First-principles data

compound & symmetry & case & theory & result & measured \\
\hline
BaAg2SnSi & I4mm & - & PBEsol & electronic density of states near the Fermi level (within about 0.2 eV) 0.368 states/eV per atom & - \\
Fe₄CoAl₂ & R3̄m, rhombohedral & P = 2 GPa & PBEsol+SOC & electronic density of states near the Fermi level (within about 0.2 eV) 0.864 states/eV per atom; maximum local spin moment 2.032 μ_B; largest magnitude of the atomic orbital moment μL 0.044 μ_B & - \\
Hf₅CoZn₄ & P4/mmm, tetragonal & - & PBEsol & electronic density of states near the Fermi level (within about 0.2 eV) 0.500 states/eV per atom; Voigt–Reuss–Hill shear modulus 33.55 GPa; polycrystalline Young's modulus (Hill) 92.96 GPa; C11 178.2 GPa; C12 115.1 GPa; C13 118.3 GPa & - \\
Fe₇Ni₃ & C2/m, monoclinic & - & HISS & electronic density of states near the Fermi level (within about 0.2 eV) 0.256 states/eV per atom; spin polarization near the Fermi level -19.80 %; maximum local spin moment 3.102 μ_B & - \\
Ag₃Ru₄ & R3̄m, rhombohedral & under biaxial strain of +2% in the (0001) plane & vdW-DF2 & electronic density of states near the Fermi level (within about 0.2 eV) 1.159 states/eV per atom; strain energy 13.16 meV atom⁻¹; mean biaxial stress (tension positive) 5.721 GPa & - \\
IrSb & Fm3̄m, cubic & - & TM & electronic density of states near the Fermi level (within about 0.2 eV) 0.542 states/eV per atom; mean magnitude of the group velocity on the Fermi surface 7.554 10⁵ m/s; relative energy vs. the P63/mmc polymorph 405.9 meV atom⁻¹ & - \\
AgZn5 & F-43m & - & PBEsol+D3(BJ) & electronic density of states near the Fermi level (within about 0.2 eV) 0.303 states/eV per atom & - \\
WCo7 & Fm-3m & +2% biaxial strain in the (001) plane, other dimensions held & v2-sregTM & electronic density of states near the Fermi level (within about 0.2 eV) 0.861 states/eV per atom; spin polarization near the Fermi level -73.31 %; maximum local spin moment 2.040 μ_B & - \\
Mg₄Sb₂N & I4/mmm, tetragonal & at the lattice parameters of Mg₄Bi₂N & PBEsol & electronic density of states near the Fermi level (within about 0.2 eV) 0.417 states/eV per atom; Voigt–Reuss–Hill shear modulus 20.24 GPa; polycrystalline Young's modulus (Hill) 53.83 GPa; C11 79.76 GPa; C12 48.22 GPa; C13 32.70 GPa & - \\
CsHgZnSe₂ & Cmme, orthorhombic & - & vdW-DF3-opt1 & electronic density of states near the Fermi level (within about 0.2 eV) 0.655 states/eV per atom & - \\
InTlH₆ & Fm3̄m, cubic & - & r2SCAN & electronic density of states near the Fermi level (within about 0.2 eV) 0.143 states/eV per atom; Voigt–Reuss–Hill shear modulus 22.00 GPa; polycrystalline Young's modulus (Hill) 57.00 GPa; Hill-averaged Poisson ratio 0.296; polycrystalline longitudinal sound velocity 4.032 km s⁻¹; isotropic aggregate VS 2.172 km s⁻¹ & - \\
Nb₃Ru₃Ge₂Si & P31m, trigonal & - & rVV10 & electronic density of states near the Fermi level (within about 0.2 eV) 0.612 states/eV per atom & - \\
Ru₅Cu₂Ni & R3̄m, rhombohedral & - & PBEsol & electronic density of states near the Fermi level (within about 0.2 eV) 1.255 states/eV per atom; spin polarization near the Fermi level 8.60 %; maximum local spin moment 0.610 μ_B & - \\
Fe₄Pd₃Ni & I4/mmm, tetragonal & under biaxial strain of +1.6% in the (001) plane & MGGAC & electronic density of states near the Fermi level (within about 0.2 eV) 0.621 states/eV per atom; spin polarization near the Fermi level -58.74 %; maximum local spin moment 3.175 μ_B & - \\
Co4N & Pm-3m & at 8 GPa & r2SCAN & electronic density of states near the Fermi level (within about 0.2 eV) 0.991 states/eV per atom; spin polarization near the Fermi level -79.81 %; maximum local spin moment 2.073 μ_B & Co4N (Pm-3m): ordered moment 1.43 μB (film, for Co, 300 K, XMCD) \\
CrPt₆P & P4/mmm, tetragonal & - & HLE17 & electronic density of states near the Fermi level (within about 0.2 eV) 0.894 states/eV per atom; spin polarization near the Fermi level 23.09 %; maximum local spin moment 3.865 μ_B & - \\